DFT results

Q: What does PET-OMat-S (machine-learned potential) give for TaNbAl6 (space group C2/m)?
A: The Voigt–Reuss–Hill shear modulus is 91.82 GPa and the VRH Young's modulus is 221.8 GPa.

Q: What does r²SCAN give for silicon (Si)?
A: The Voigt–Reuss–Hill shear modulus is 69.39 GPa, the VRH Young's modulus is 168.2 GPa, the elastic stiffness coefficient c<sub>11</sub> is 168.5 GPa, the elastic stiffness coefficient c<sub>12</sub> is 61.46 GPa and the elastic stiffness coefficient c<sub>44</sub> is 82.56 GPa.
Measurements on Si (Fd-3m) find a shear modulus of 65 GPa, a Young's modulus of 165 GPa (single crystal, whisker), a C11 of 167 GPa, a C12 of 65 GPa (298 K) and a C44 of 80 GPa (cubic).

Task: estimate the PET-OMat-S+D3(BJ) (machine-learned potential) result for tetragonal lanthanum oxychloride (space group P4/nmm).
Answer: Voigt–Reuss–Hill shear modulus 35.21 GPa, VRH Young's modulus 91.54 GPa, elastic stiffness coefficient c<sub>11</sub> 129.5 GPa, elastic stiffness coefficient c<sub>12</sub> 52.21 GPa, elastic stiffness coefficient c<sub>13</sub> 55.83 GPa and elastic stiffness coefficient c<sub>33</sub> 102.9 GPa

Task: estimate the SevenNet-0 (machine-learned potential) result for B2 RuAl (space group Pm-3m).
Answer: Voigt–Reuss–Hill shear modulus 57.55 GPa, VRH Young's modulus 155.8 GPa, elastic stiffness coefficient c<sub>11</sub> 241.2 GPa, elastic stiffness coefficient c<sub>12</sub> 144.9 GPa, elastic stiffness coefficient c<sub>44</sub> 64.84 GPa and Poisson's ratio (Hill) 0.353
As measured, it has a shear modulus of 106 GPa (polycrystal, experimental column of Table 8), a Young's modulus of 271 GPa (polycrystal, experimental column of Table 8) and a Poisson's ratio of 0.28 (polycrystal, experimental column of Table 8).

Task: estimate the PET-OMat-S (machine-learned potential) result for YInN2 (space group R-3m) (on the lattice of ScInN2).
Answer: Voigt–Reuss–Hill shear modulus 112.8 GPa, VRH Young's modulus 294.5 GPa, elastic stiffness coefficient c<sub>11</sub> 425.0 GPa, elastic stiffness coefficient c<sub>12</sub> 179.5 GPa, elastic stiffness coefficient c<sub>13</sub> 176.1 GPa and elastic stiffness coefficient c<sub>33</sub> 367.4 GPa

Q: What does PET-OMat-S (machine-learned potential) give for tetragonal BaClNNa<sub>2</sub> (space group P4/mmm)?
A: The Voigt–Reuss–Hill shear modulus is 19.80 GPa, the VRH Young's modulus is 48.64 GPa, the elastic stiffness coefficient c<sub>11</sub> is 59.87 GPa, the elastic stiffness coefficient c<sub>12</sub> is 16.57 GPa, the elastic stiffness coefficient c<sub>13</sub> is 12.42 GPa and the elastic stiffness coefficient c<sub>33</sub> is 66.05 GPa.

Task: estimate the EAM (force field) result for cubic AlNi<sub>2</sub>W (space group Fm-3m).
Answer: Voigt–Reuss–Hill shear modulus 48.49 GPa, VRH Young's modulus 131.4 GPa, elastic stiffness coefficient c<sub>11</sub> 183.0 GPa, elastic stiffness coefficient c<sub>12</sub> 135.6 GPa, elastic stiffness coefficient c<sub>44</sub> 78.03 GPa and Poisson's ratio (Hill) 0.355

Task: estimate the PET-MAD-S 1.6 (machine-learned potential) result for tetragonal Ge<sub>2</sub>HfS<sub>8</sub>Zr (space group P422).
Answer: Voigt–Reuss–Hill shear modulus 44.34 GPa, VRH Young's modulus 116.3 GPa, elastic stiffness coefficient c<sub>11</sub> 161.8 GPa, elastic stiffness coefficient c<sub>12</sub> 88.44 GPa, elastic stiffness coefficient c<sub>13</sub> 61.36 GPa and elastic stiffness coefficient c<sub>33</sub> 180.7 GPa

Q: What does PET-OMat-S+D3(BJ) (machine-learned potential) give for CdHg3I8 (space group P-42m)?
A: The Voigt–Reuss–Hill shear modulus is 5.91 GPa, the VRH Young's modulus is 15.57 GPa, the elastic stiffness coefficient c<sub>11</sub> is 20.71 GPa, the elastic stiffness coefficient c<sub>12</sub> is 15.45 GPa, the elastic stiffness coefficient c<sub>13</sub> is 11.06 GPa and the elastic stiffness coefficient c<sub>33</sub> is 15.27 GPa.

Q: What does SevenNet-l3i5 (machine-learned potential) give for rhombohedral copper gallium oxide (CuGaO<sub>2</sub>) (space group R3m)?
A: The Voigt–Reuss–Hill shear modulus is 18.59 GPa, the VRH Young's modulus is 52.53 GPa, the elastic stiffness coefficient c<sub>11</sub> is 132.8 GPa, the elastic stiffness coefficient c<sub>12</sub> is 85.29 GPa, the elastic stiffness coefficient c<sub>13</sub> is 86.11 GPa and the elastic stiffness coefficient c<sub>33</sub> is 127.7 GPa.

Task: estimate the GGA-PBE result for trigonal BGa<sub>2</sub>InSb<sub>4</sub> (space group P3m1).
Answer: Voigt–Reuss–Hill shear modulus 25.91 GPa, VRH Young's modulus 65.56 GPa, elastic stiffness coefficient c<sub>11</sub> 77.25 GPa, elastic stiffness coefficient c<sub>12</sub> 32.12 GPa, elastic stiffness coefficient c<sub>13</sub> 22.21 GPa and elastic stiffness coefficient c<sub>33</sub> 114.2 GPa

Q: What does SevenNet-0 (machine-learned potential) give for trigonal As<sub>2</sub>In<sub>3</sub>Sb (space group P3m1)?
A: The Voigt–Reuss–Hill shear modulus is 13.44 GPa, the VRH Young's modulus is 36.18 GPa, the elastic stiffness coefficient c<sub>11</sub> is 54.87 GPa, the elastic stiffness coefficient c<sub>12</sub> is 29.39 GPa, the elastic stiffness coefficient c<sub>13</sub> is 30.11 GPa and the elastic stiffness coefficient c<sub>33</sub> is 65.08 GPa.